First-principles data

crystal & symmetry & system & theory & remark & result & experiment \\
\hline
dibarium pyrophosphate & No. 12 & - & LC-ωPBE & - & optical absorption threshold at 10 per micron 13.14 eV; R(589 nm) 3.499 %; refractive index n (λ = 589 nm) 1.460; extinction coefficient at 589 nm 0.000; refractive index n (λ = 193 nm) 1.502; extinction coefficient at 193 nm 0.000 & - \\
Nb$_8$In & No. 139 & - & DFT (PBEsol) & - & c$_{33}$ 253.7 GPa; c$_{44}$ 54.15 GPa; Poisson's ratio (Voigt–Reuss–Hill average) 0.385; longitudinal acoustic velocity (polycrystalline average) 5.074 km/s; v$_t$ (polycrystal) 2.192 km/s; elastic Debye temperature θ$_D$ 281.6 K & - \\
Hf2TiSiO8 & Cmm2 & - & DFT (PBEsol) & - & length of lattice vector a 6.479 Å; b 6.530 Å; c lattice constant 6.046 Å; D$_{calc}$ 7.282 g/cm^3; mean distance to the closest neighbouring atom 1.891 Å; minimum first-shell distance around O 1.796 Å & - \\
TaIrO4 & Pmn21 & - & DFT-LDA & - & average DOS within approximately ±0.4 eV of the Fermi level 0.341 states/eV per atom & - \\
L12 Ni$_3$In & - & shear strain of +5.4% between the [110] and [001] directions & TPSS & - & average DOS within approximately ±0.2 eV of the Fermi level 0.881 states/eV per atom; average band velocity magnitude at E$_F$ 2.568 10⁵ m/s; spin polarisation in the vicinity of the Fermi level -57.65 %; highest spin moment of any atom 0.277 Bohr magnetons; strain energy per atom 12.82 meV atom⁻¹; shear stress τ 6.021 GPa & - \\
Ta$_9$Cu & No. 65 & - & DFT (PBEsol) & - & atomic volume 17.1 A^3/atom & - \\
In$_2$Ga$_2$BAs$_5$ & No. 160 & biaxially strained by -3% in the (0001) plane & r2SCAN meta-GGA & - & length of lattice vector a 3.901 Å; c lattice constant 50.53 Å; D$_{calc}$ 5.643 g/cm^3; mean distance to the closest neighbouring atom 2.360 Å; minimum first-shell distance around As 2.055 Å; maximum first-shell bond length around arsenic 2.629 Å & - \\
TaIrNi$_2$ & No. 123 & constrained to the TaCoNi$_2$ lattice & HSE12s & - & magnetic moment 0.01 μ_B/atom & - \\
Sr$_4$Sn$_3$O$_{10}$ & No. 139 & - & HSE06 hybrid DFT & - & length of lattice vector a 4.063 Å; c lattice constant 28.77 Å; D$_{calc}$ 6.061 g/cm^3; mean distance to the closest neighbouring atom 2.173 Å & - \\
MnNiTe & No. 160 & constrained to the MnPdTe lattice & r2SCAN meta-GGA & - & magnetic moment 0.00 μ_B/atom & - \\
V$_{11}$Cr & No. 65 & - & DFT (PBEsol) & - & atomic volume 12.8 A^3/atom & - \\
TiPdSi & P4/nmm & - & SevenNet-0 (machine-learned potential) & doubtful: the cell is unstable against strain in DFT & c$_{11}$ 140.9 GPa; c$_{12}$ 121.0 GPa; c$_{13}$ 126.9 GPa; c$_{33}$ 298.7 GPa; c$_{44}$ -204.6 GPa & - \\
CuRh$_5$Al$_9$ & No. 146 & under 9 GPa pressure & r2SCAN meta-GGA & - & dilatation ΔV/V -5.176 % & - \\
Zr$_4$TiCrN$_6$ & No. 12 & - & WC & doubtful: it includes the strain energy of another functional's geometry & E$_{form}$ -1.71 eV per atom & - \\
titanium monosulphide & No. 194 & under 3 GPa pressure & TASK & - & theoretical band gap 0.00 eV & - \\
CrWB$_8$ & No. 31 & under 12 GPa pressure & r2SCAN-L & - & average DOS within approximately ±0.4 eV of the Fermi level 0.113 states/eV per atom & - \\
NdAuAl & No. 189 & - & v2-sregTM & - & spin polarisation in the vicinity of the Fermi level 60.91 %; highest spin moment of any atom 2.962 Bohr magnetons & - \\
Sr2FeMoO6 & P4/mmm & - & PET-OMat-S (machine-learned potential) & - & atomic volume 12.8 A^3/atom & Sr2FeMoO6 (I4/mmm): volume 12.28 Å³/atom (diffraction) \\
Sc3CoRh2Pt6 & C2/m & - & DFT (PBEsol) & - & average DOS within approximately ±0.4 eV of the Fermi level 0.859 states/eV per atom; spin polarisation in the vicinity of the Fermi level -18.09 %; highest spin moment of any atom 1.480 Bohr magnetons & - \\
CuInSn2O6 & R3 & - & MS2 & doubtful: the average over energy may be far from the value at the Fermi level itself, and can even change the other way & average DOS within approximately ±0.2 eV of the Fermi level 0.744 states/eV per atom & - \\
TaAg$_4$ & No. 12 & - & DFT (PBEsol) & - & average DOS within approximately ±0.4 eV of the Fermi level 0.691 states/eV per atom; shear modulus (VRH average) 39.98 GPa; E$_{Hill}$ 110.2 GPa; maximum phonon frequency at Γ (simulation cell) 184.2 cm-1; Poisson's ratio (Voigt–Reuss–Hill average) 0.378; longitudinal acoustic velocity (polycrystalline average) 4.079 km/s & - \\
TaP & I41md & - & OFR2 & - & atomic volume 15.6 A^3/atom & - \\
BaAu2 & P6/mmm & - & r2SCAN+SOC & - & atomic volume 28.2 A^3/atom & volume 27.44 Å³/atom (diffraction) \\
palladium monotelluride & No. 225 & - & DFT-LDA & - & average DOS within approximately ±0.2 eV of the Fermi level 0.585 states/eV per atom; average band velocity magnitude at E$_F$ 9.790 10⁵ m/s; E − E(P63/mmc) 90.12 meV atom⁻¹ & - \\